Calculations on L12 NiAu₃ with PBEsol yield a volume per atom of 15.4 Å3/atom. Calculations on In₆Sb₂AsP₃ (P31m) with PBE yield a volume per atom of 30.1 Å3/atom. Calculations on Sb₃O₇F (Cmmm) with LDA yield a volume per atom of 12.4 Å3/atom. Calculations on W₂MoS₃Se₃ (Cm) with LDA yield a volume per atom of 18.3 Å3/atom. Calculations on InN (F-43m) with SevenNet-l3i5+D3(BJ) (machine-learned potential) yield a volume per atom of 15.9 Å3/atom. When InN (P63mc) is measured, the volume is 15.39 Å³/atom (diffraction). Calculations on Cu2O (Pn-3m) with PBEsol yield a volume per atom of 12.6 Å3/atom. Measurements on it find a volume of 12.96 Å³/atom (diffraction). With PET-OMAD-S (machine-learned potential), we obtain for InB₂P₃ (Imm2) a volume per atom of 15.1 Å3/atom. Calculations on rock-salt cesium hydride with PET-OMat-S (machine-learned potential) yield a volume per atom of 33.5 Å3/atom. Experiment gives CsH (Fm-3m) a volume of 32.40 Å³/atom (diffraction). With CHGNet 0.3.0+D3(BJ) (machine-learned potential), we obtain for YGaSe₃ (P3m1) a volume per atom of 26.6 Å3/atom. With MACE-MPA-0 (machine-learned potential), we obtain for AgIr (P4/mmm) a volume per atom of 16.0 Å3/atom. With LDA, we obtain for manganese telluride (P6₃/mmc) a volume per atom of 17.3 Å3/atom. As measured, MnTe (Fm-3m) has a volume of 26.73 Å³/atom (diffraction). With rigid-ion Morse (force field), we obtain for ordered Ba₃Si₀.₅Ge₀.₅O₅ (I4̄2m) a volume per atom of 17.3 Å3/atom. With PET-OMat-S (machine-learned potential), we obtain for B2 CuPd (Pm-3m) a volume per atom of 13.6 Å3/atom. In experiments on CuPd (Pm-3m), the volume is 13.34 Å³/atom (diffraction). With PBEsol, we obtain for Ti₄N₄SO (Cm) a volume per atom of 16.6 Å3/atom. Calculations on ordered SrZr₀.₅Ti₀.₅O₃ (P4mm) with vdW-DF-C09 yield a volume per atom of 13.1 Å3/atom. With rev-vdW-DF2, we obtain for GeTe₃S (Cm) a volume per atom of 29.1 Å3/atom.